Computed values

hexagonal ordered W0.5Mo0.5Te2 [P-6m2]
functional: HSE06@PBE
computed band gap E_g: 1.16 eV

orthorhombic ordered Sc0.5Ga0.25Al0.25N [Imm2], +1.5% uniaxial strain along [010], other dimensions held
functional: GGA-PBEsol
remark: doubtful
electron band mass: 0.27 m₀

TaWMo2Se8 [Pmm2], +1% biaxial strain in the (010) plane
functional: GGA-PBE
remark: doubtful
DOS within ~0.4 eV of E_F: 0.264 states/eV per atom

L12 AuCu3 [Pm-3m], +1.6% biaxial strain in the (001) plane, other dimensions held
functional: GGA-PBEsol
DOS within ~0.2 eV of E_F: 0.294 states/eV per atom
strain energy E_s: 6.781 meV atom⁻¹
mean biaxial stress (tension positive): 5.128 GPa

tetradymite-type Sb2SeTe2 [R-3m], +1% biaxial strain in the (0001) plane
functional: MACE-MPA-0+D3(BJ) (machine-learned potential)
remark: without LO-TO splitting
highest optical phonon frequency at Γ: 176 cm^-1
observed: unstrained Sb2SeTe2 (rhombohedral tetradymite-type, R-3m): highest zone-centre phonon = 168 cm⁻¹ (300 K, polarised micro-Raman)

orthorhombic ordered PbZr0.5Ti0.5O3 [Imm2], +3% shear strain between [010] and [001]
functional: GGA-PBE
mean nearest-neighbor separation: 2.051 Å
shortest Zr–neighbor distance in the first coordination shell: 2.009 Å
distance from Zr to its farthest first-shell neighbor: 2.270 Å

rhombohedral InGaAsN [R3m]
functional: PET-OMAD-S (machine-learned potential)
remark: without LO-TO splitting
highest optical phonon frequency at Γ: 477 cm^-1

tetragonal NbZrSr2O6 [P4/mmm], at 6 GPa
functional: GGA-PBEsol
lattice constant a: 4.031 Å
cell parameter along the c axis: 8.078 Å
mass per unit volume: 5.762 g cm⁻³
mean nearest-neighbor separation: 2.171 Å
shortest Zr–neighbor distance in the first coordination shell: 2.015 Å
distance from Zr to its farthest first-shell neighbor: 2.060 Å

icosahedral boron arsenide (B6As)
functional: GGA-PBE
computed E_g^dir: 2.650 eV
observed: B6As (R-3m): smallest direct gap = 3.46 eV (film, room-temperature spectroscopic ellipsometry)

orthorhombic ordered Hf0.25Ti0.25Zr0.5S2 [C222], +3% biaxial strain in the (100) plane
functional: GGA-PBE
lattice constant a: 6.910 Å
lattice parameter b: 11.44 Å
cell parameter along the c axis: 7.306 Å
mass per unit volume: 3.826 g cm⁻³
mean nearest-neighbor separation: 2.487 Å
shortest Hf–neighbor distance in the first coordination shell: 2.519 Å

orthorhombic W3CrC2N2 [Fmm2], -2.4% biaxial strain in the (001) plane
functional: SevenNet-0 (machine-learned potential)
strain energy E_s: 19.77 meV atom⁻¹
mean biaxial stress (tension positive): -13.45 GPa

AlGa3O6 [Cm], +2% biaxial strain in the (010) plane
functional: GGA-PBEsol
cell volume per atom: 10.5 Å^3/atom

monoclinic ordered Hf0.5Ti0.5O2 [C2/m]
functional: GGA-PBEsol
computed band gap E_g: 2.63 eV
observed: Hf0.5Ti0.5O2 (orthorhombic, Pbcn): optical gap = 3.42 eV (film, annealed, indirect allowed transition, XPS Hf:Ti 0.38:0.62, optical absorption)

rhombohedral AuNaC2N2 [R-3], at 5 GPa
functional: optB88-vdW
electron band mass: 0.10 m₀

Co3Sn2S2 [R-3m], -2% biaxial strain in the (11-20) plane
functional: PET-OMat-S (machine-learned potential)
strain energy E_s: 8.032 meV atom⁻¹
mean biaxial stress (tension positive): -4.201 GPa

LaRu3Si2 [P6/mmm], -2.4% biaxial strain in the (0001) plane
functional: GGA-PBEsol
lattice strain perpendicular to the (0001) planes: 2.779 %